DFT results

Within LDA, Ca2LaNbO6 (R3) ((0001) in-plane biaxial strain of -2%) is found to have an average volume per atom of 13.5 Å^3/atom. Within PET-MAD-S 1.6 (machine-learned potential), Cu2S (Cmcm) is found to have an average volume per atom of 16.0 Å^3/atom. As measured, Cu2S (P43212) has a volume of 15.02 Å³/atom (diffraction).